Simulation summary

| Crystal | Symmetry | Case | Functional | Remark | Result | experimental value |
|---|---|---|---|---|---|---|
| tungsten molybdenum carbide WMoC | Pca2$_1$, No. 29 | (100) surface, 12.1 Å film | DFT (PBEsol) | - | surface energy per unit area 3.45 J/m^2 | - |
| Ta$_3$HfC$_2$As$_2$ | P3m1, No. 156 | - | r2SCAN+SOC | - | calculated electronic band gap 0.00 eV | - |
| barium tungsten oxide Ba$_3$W$_2$O$_9$ | R$\bar{3}$c, No. 167 | gadolinium atom occupying a barium lattice site, 1 in 6 | r2SCAN0 | - | calculated largest energy gap near the Fermi level 3.867 eV; calculated energy separation between the highest filled and lowest empty states 2.043 eV; total spin magnetic moment of the cell 6 μB; maximum spin magnetic moment on a single atom 6.971 μB | - |
| La2AuGe | P21/m | neutral Ge vacancy, 32-atom cell | r2SCAN meta-GGA | - | average DOS within approximately ±0.4 eV of the Fermi level 0.931 states/eV per atom | - |
| yttrium tin carbide Y$_2$SnC | R$\bar{3}$m, No. 166 | (11$\bar{2}$0) surface, 5.4 Å film | SOGGA | doubtful: it includes the strain energy of another functional's geometry | surface energy per unit area 1.45 J/m^2 | - |
| lithium gold germanide Li$_2$AuGe | F$\bar{4}$3m, No. 216 | - | r2SCAN meta-GGA | - | lattice parameter a 6.170 Å | a = 6.17 Å (diffraction) |
| Ag3SbS2Se2 | C2 | - | r2SCAN meta-GGA | - | lattice parameter a 13.07 Å; cell parameter along the b axis 5.900 Å; unit-cell edge length c 5.977 Å | - |
| intermetallic Zr$_2$PtNi$_2$ | P4/mbm, No. 127 | (100) surface, 10.3 Å film | MACE-MPA-0 (machine-learned potential) | - | surface energy per unit area 1.84 J/m^2 | - |
| calcium platinum silicide Ca$_2$Pt$_6$Si$_3$ | P31m, No. 157 | indium atom occupying a silicon lattice site, 1 in 9 | r2SCAN+D3(BJ)-ATM | - | substitution energy E$_{sub}$ 1.39 eV | - |
| silver copper indium telluride Ag$_3$CuIn$_4$Te$_8$ | P$\bar{4}$, No. 81 | bismuth atom occupying a tellurium lattice site (next to 1 Ag, 1 Cu and 2 In), 1 in 16 | PET-OMat-S (machine-learned potential) | - | substitution energy E$_{sub}$ 1.14 eV | - |
| Zn$_2$Sr$_4$SbP$_3$ | Cm, No. 8 | - | MACE-MPA-0 (machine-learned potential) | - | isotropic shear modulus μ (Hill approximation) 20.88 GPa; Young's modulus (Voigt–Reuss–Hill average) 53.89 GPa; maximum zone-centre vibrational frequency of the computational cell 243.4 cm⁻¹; mixing energy relative to Sr$_2$ZnSb$_2$ and Sr$_2$ZnP$_2$ in the Ibam structure 23.24 meV per atom; ν$_{VRH}$ 0.291; aggregate compressional wave velocity V$_P$ 4.078 km/s | - |
| chromium boride CrB$_4$ | Pnnm, No. 58 | - | HSE06 hybrid DFT | - | formation energy per atom -0.14 eV/atom | - |